DFT results

1. Al$_{4}$PAs$_{3}$ (space group No. 25): GFN1-xTB (tight binding) lowest optical phonon at the zone centre (negative if imaginary) 57.37 cm⁻¹
2. wurtzite GaN, +1.5% biaxial strain parallel to (0001), zero out-of-plane strain: PBEsol static permittivity 10.9; vs observed: unstrained GaN (wurtzite, P63mc): static permittivity = 9
3. cubic BaSnO3 (space group Pm-3m): PBEsol volume 14.1 Å³/atom; vs observed: volume = 13.87 Å³/atom (diffraction)
4. Ge2STe (space group Pm), -1.6% biaxial strain in the (001) plane: PBE lattice constant a 4.281 Å, lattice constant b 3.942 Å, lattice constant c 5.975 Å, density 5.037 g/cm³, mean distance to the nearest neighbour 2.564 Å, shortest distance from Ge to its first shell of neighbours 2.446 Å
5. Fe$_{2}$BiRuO$_{6}$ (space group No. 146): PET-OMat-S (machine-learned potential) (remark: not the ground state) shear modulus (Hill average) 39.45 GPa, Young's modulus (Hill average) 107.2 GPa, elastic constant C11 217.3 GPa, elastic constant C12 124.0 GPa, elastic constant C13 92.75 GPa, elastic constant C33 136.9 GPa
6. KRbH$_{4}$N$_{2}$ (space group No. 6): PBE+D3(BJ) (remark: doubtful) hole mass (harmonic mean over directions) 1.518 m_e
7. AlHgSc$_{6}$C$_{2}$ (space group No. 123), biaxial ε$_{∥}$ = -1.5%, (001) plane: LDA (VWN) calculated band gap 0.00 eV
8. PX-phase TiPbO$_{3}$, biaxial ε$_{∥}$ = +0.75%, (001) plane: PET-MAD-S 1.6 (machine-learned potential) energy relative to the unstrained cell 0.470 meV/atom, mean in-plane stress, positive in tension 0.678 GPa
9. ZnMgO$_{2}$ (space group No. 99): rev-vdW-DF2 density 3.278 g/cm³, mean distance to the nearest neighbour 2.000 Å, lattice constant a 3.999 Å, lattice constant c 3.854 Å, mean distance from the Zn site to its 4 nearest neighbours 2.000 Å
10. Cu$_{2}$VSc (space group No. 123): SevenNet-l3i5 (machine-learned potential) lowest optical phonon at the zone centre (negative if imaginary) 144.6 cm⁻¹
11. GeSi$_{7}$ (space group No. 160), uniaxially strained by -3% along [0001]: PBEsol volume 20.0 Å³/atom
12. body-centered tetragonal Sn (space group No. 139): PBEsol density of states within about 0.2 eV of the Fermi level 0.530 states/eV per atom, mean Fermi velocity 15.51 10⁵ m/s
13. SnTiSr$_{2}$O$_{6}$ (space group No. 87), uniaxially strained by +0.75% along [001]: LDA energy relative to the unstrained cell 0.570 meV/atom, uniaxial stress, positive in tension 1.964 GPa
14. ZrHfSr$_{2}$O$_{6}$ (space group No. 38): PBE volume 14.4 Å³/atom
15. GaAl3N4 (space group P3m1), -0.8% uniaxial strain along [0001]: WC volume 10.7 Å³/atom
16. SnAl$_{2}$MgO$_{6}$ (space group No. 164): MACE-MPA-0+D3(BJ) (machine-learned potential) volume 11.1 Å³/atom